Simulation summary

orthorhombic Sr2SiO4 (Fddd) by LDA → formation energy -3.37 eV/atom; vs experiment: Sr2SiO4 (phase not stated): formation enthalpy = -549.99 kcal/mol (298 K)
tetragonal BiNbTi2 (P4/mmm) by r2SCAN (remark: without LO-TO splitting) → highest zone-center phonon frequency 246 cm-1
tetragonal AuLaOSe (P4/nmm) by DD-RSH-CAM → calculated smallest direct gap 1.607 eV
CdZn4S2Te3 (R3m), +1.6% biaxial strain in the (10-10) plane, other dimensions held by Stillinger-Weber (force field) (remark: without LO-TO splitting) → highest zone-center phonon frequency 405 cm-1
trigonal Mg2SrAs2 (P-3m1) by HSE06 → volume 25.0 Å³/atom
hexagonal AlNi (P6/mmm) by optB86b-vdW → density of states within about 0.2 eV of the Fermi level 0.389 states/eV per atom
RbICl2 (P63/mmc) by GAM (remark: without LO-TO splitting) → highest zone-center phonon frequency 254 cm-1
Ba2LaRuO6 (R-3), +1.5% biaxial strain in the (0001) plane, other dimensions held by r²SCAN+rVV10 (remark: not the ground state) → largest spin moment on one atom 2.096 μB; vs experiment: unstrained Ba2LaRuO6 (P-1): ordered moment = 1.96 μB (powder, for Ru, neutron diffraction)
ZrS2 (P63mc) by rVV10 → lowest optical phonon at the zone centre (negative if imaginary) 22.92 cm⁻¹
cubic HfCo2Sc (Fm-3m) by PBEsol → net magnetic moment 0.25 μB/atom
monoclinic ordered SiTe0.5S1.5 (Cm) by optPBE-vdW (remark: doubtful: the cell and its end members may not have kept one structure) → energy of mixing from SiS2 and SiTe2 in the Ibam structure 24.20 meV/atom
monoclinic LaRb3Br6 (C2/m) by PBEsol → calculated band gap 4.15 eV